DFT results

Q: What does r2SCAN give for fluorite-type Ga2Au?
A: The intrinsic resistivity at 300 K is 10.2 μΩ·cm.
Measurements on it find a resistivity of 12.9 μΩ cm (293 K, quoted from Jan and Pearson).

Task: estimate the r2SCAN result for alpha-Zr (P63/mmc) (-1% biaxial strain in the (0001) plane).
Answer: intrinsic resistivity at 300 K 42.6 μΩ·cm
As measured, unstrained Zr (α hcp, P63/mmc) has a resistivity of 40 μΩ cm.